Within HSEsol, a 2D sheet of ZrPt2Se5Te (Cm) (1-layer slab) (remark: doubtful) is found to have a CBM depth below vacuum of 4.4 eV. La3AuGa3Ge2 (P-62m) was studied in HSE06, where its calculated band-gap energy equals 0.0 eV. Within PET-MAD-S 1.6+D3(BJ) (machine-learned potential), a 2D sheet of Zr3S5Te (P31m) (1-layer slab) is found to have a formation energy per atom of -1.7 eV per atom. Within GGA-PBEsol, CuGaSeTe (I2_12_12_1) (remark: doubtful: the gap is so narrow that the bands may be crossed or inverted) is found to have a calculated band-gap energy of 0.1 eV. When CuGaSeTe (I-42d) is measured, the band gap is 1.5 eV (film, optical transmittance and reflectance). CaTa2Ru3 (P4/mmm) was studied in mBEEF, where its V/N equals 17 Å³/atom. Neutral Se(Pd) in Pd2Se3 (R-3c) (periodic cell with 30 atoms) was studied in HSE06, where its DOS within ~0.4 eV of EF equals 0.406 states/eV per atom. Within r²SCAN+rVV10, V substituting for W (site 1 of 4) in W2Se3Te (Pmm2) (1 in 8) is found to have a cell length a of 3.370 Å, a unit-cell edge length b of 13.31 Å, a c-axis lattice parameter of 5.829 Å, a mean dopant–neighbour distance over the 6 closest atoms of 2.496 Å and a lattice volume change on a per-atom basis of -0.875 %. Neutral V(Au) in Ni4AuAl3 (P4/mmm) (32 atoms per supercell, pure elements as reference) was studied in BLYP (remark: doubtful: it includes the strain energy of another functional's geometry), where its E_form equals 0.5 eV.